Task: estimate the WC result for Ba2PbSrO4 [P4/mmm].
Answer: elastic-constant Debye temperature TD 311.1 K and direction-averaged hole mass mh (harmonic mean) 0.211 m_e

Task: estimate the DFT-PBEsol result for Rb4HgP2 [R-3m].
Answer: elastic-constant Debye temperature TD 141.3 K

Q: What does DFT-PBEsol give for Ti2Pt2SnSi [P-4m2]?
A: The elastic-constant Debye temperature TD is 335.6 K.

Q: What does MACE-MPA-0 (machine-learned potential) give for Ag2FeSiS4 [Fmm2]?
A: The elastic-constant Debye temperature TD is 231.4 K.

Task: estimate the DFT-PBEsol result for InAsS4 [I-4].
Answer: elastic-constant Debye temperature TD 193.3 K

Q: What does DFT-PBEsol give for In2Ga3AsP4 [R3m]?
A: The elastic-constant Debye temperature TD is 342.2 K.

Q: What does HSE06+D3(BJ) give for PdNiTe4 [P2/m]?
A: The elastic-constant Debye temperature TD is 255.2 K.

Task: estimate the DFT-PBEsol result for SiGe4C [P3m1].
Answer: elastic-constant Debye temperature TD 415.2 K

Q: What does PET-OMat-S (machine-learned potential) give for NaAlS2 [C2/c]?
A: The elastic-constant Debye temperature TD is 284.4 K.

Q: What does DFT-HSE06 give for Mg2Y [I4/mmm]?
A: The elastic-constant Debye temperature TD is 316.9 K.

Task: estimate the DFT-PBEsol result for MgMoSe4 [P2/c].
Answer: elastic-constant Debye temperature TD 197.7 K

Task: estimate the DFT-PBEsol result for GaN [P42/mnm].
Answer: elastic-constant Debye temperature TD 565.5 K
In experiments on GaN (P63mc), the Debye temperature is 653 K (single crystal, from elastic constants, average of measured single-crystal elastic constants).

Task: estimate the DFT-PBEsol result for Mg2CdZnTe4 [I-42m].
Answer: elastic-constant Debye temperature TD 182.7 K

Q: What does SevenNet-0 (machine-learned potential) give for RbAuSe2O8 [P-1]?
A: The elastic-constant Debye temperature TD is 132.5 K.

Task: estimate the DFT-HSE06 result for NbNi2Al [P4/mmm].
Answer: elastic-constant Debye temperature TD 477.3 K
Experiment gives NbNi2Al (Fm-3m) a Debye temperature of 300 K (calorimetric, low-temperature specific heat).

Task: estimate the DFT-r2SCAN result for VS [P-6m2].
Answer: elastic-constant Debye temperature TD 691.7 K

Q: What does PET-OMAD-S (machine-learned potential) give for Ga5N2P3 [Imm2]?
A: The elastic-constant Debye temperature TD is 452.5 K.

Q: What does rev-vdW-DF2 give for WRu3 [P4/mmm]?
A: The elastic-constant Debye temperature TD is 457.9 K.

Q: What does DFT-PBEsol give for BeHgMg2S4 [R3m]?
A: The elastic-constant Debye temperature TD is 264.2 K.

Q: What does DFT-PBEsol give for InAlPBi [Pmc21]?
A: The elastic-constant Debye temperature TD is 219.0 K.

Q: What does DFT-PBEsol give for BeZn7S5Se3 [P3m1]?
A: The elastic-constant Debye temperature TD is 337.3 K.

Task: estimate the DFT-PBEsol result for Ga2In2TeS3Se2 [P1].
Answer: elastic-constant Debye temperature TD 203.4 K

Task: estimate the DFT-r2SCAN result for In2SnGeTe4 [P2/m].
Answer: elastic-constant Debye temperature TD 179.1 K

Task: estimate the DFT-PBEsol result for B4AsBi3 [I-42m].
Answer: elastic-constant Debye temperature TD 372.3 K

Q: What does HISS give for ZrZn5 [Cmmm]?
A: The elastic-constant Debye temperature TD is 367.1 K.

Q: What does DFT-PBEsol give for MgPb3Sn2Te6 [P3m1]?
A: The elastic-constant Debye temperature TD is 198.2 K.

Q: What does WC give for Sr3As2 [P-3m1] (remark: doubtful: it relaxed to a cell whose proportions differ from the given one's by over 8%)?
A: The elastic-constant Debye temperature TD is 171.3 K.

Task: estimate the DFT-PBEsol result for HfW2TiO8 [Cmmm].
Answer: elastic-constant Debye temperature TD 516.7 K

Q: What does HSE03 give for La2IrTe [R-3m]?
A: The elastic-constant Debye temperature TD is 205.6 K.

Task: estimate the DFT-PBEsol result for Al4NP3 [Amm2].
Answer: elastic-constant Debye temperature TD 565.9 K

Q: What does DFT-HSE06 give for RbAgH3 [I4/mmm]?
A: The elastic-constant Debye temperature TD is 201.3 K.

Task: estimate the DFT-PBEsol result for PdIn2 [Fm-3m].
Answer: elastic-constant Debye temperature TD 214.5 K